Ca$_{2}$TiSnPN$_{3}$ in Pm, (001)-plane biaxial strain: +2.4% / r2SCAN / calculated bandgap energy: 0.52 eV
BaMoSe$_{3}$ in P6$_{3}$/mmc, P = 2 GPa / HSE06 / calculated bandgap energy: 0.00 eV
ordered Hf$_{0.5}$Ti$_{0.5}$F$_{3}$ in Fm$\bar{3}$m / PBEsol / magnetic moment per atom: 0.25 μ_B/atom
MnPd in P4/mmm, [001] axis strained by +1.5%, remaining dimensions unchanged / PBEsol / density of states within about 0.4 eV of the Fermi energy: 0.529 states/eV per atom / highest spin magnetic moment among all atomic sites: 3.693 μB / energy relative to the unstrained structure: 2.277 meV/atom / axial stress under uniaxial loading (tensile positive): 3.362 GPa; vs experiment: unstrained MnPd (CuAuI type, P4/mmm): ordered moment = 4.4 μB (for Mn, 298 K, neutron diffraction)
Ge$_{4}$RuP$_{4}$ in P1 / HSE06 / V/N: 18.0 Å³ per atom
GaAl$_{2}$S$_{3}$ in C2/m / rev-vdW-DF2 / harmonic average of the effective mass of holes over crystal directions: 1.246 m_0
Co5Ni7 in Cmmm / EAM (force field) / V/N: 11.0 Å³ per atom
ordered AgIn$_{0.5}$Al$_{0.5}$S$_{0.5}$Se$_{1.5}$ in P1 / HSE06 / V/N: 25.5 Å³ per atom
Nd2AlNO3 in I4mm / PBEsol+SOC / magnetic moment per atom: 0.84 μ_B/atom
PbSnSTe in I-4m2 / PBEsol / ΔE$_{f}$: -0.35 eV per atom
HfZrTaNbSn2 in Ama2 / r2SCAN / density of states within about 0.4 eV of the Fermi energy: 0.523 states/eV per atom / total-energy difference E − E(ordered C2): 0.027 meV/atom
Cu$_{2}$GeSTe$_{2}$ in Imm2 / r2SCAN+SOC / density of states within about 0.2 eV of the Fermi energy: 0.234 states/eV per atom
LuLi4 in I4/m / r2SCAN / bulk modulus B$_{0}$: 20 GPa
LaCoGe in I41md / r2SCAN+rVV10 / V/N: 20.6 Å³ per atom; vs experiment: LaCoGe (P4/nmm): volume = 20.60 Å³/atom (diffraction)
HgPb$_{2}$Sn$_{2}$Te$_{5}$ in R3m / SevenNet-0 (machine-learned potential) (remark: without LO-TO splitting) / maximum zone-center phonon frequency (no LO-TO splitting): 136 1/cm
MnCu$_{4}$S$_{5}$ in I$\bar{4}$, (001)-plane biaxial strain: +2% / MACE-MPA-0 (machine-learned potential) / energy relative to the unstrained structure: 2.375 meV/atom / average in-plane normal stress (+ tensile, − compressive): 1.068 GPa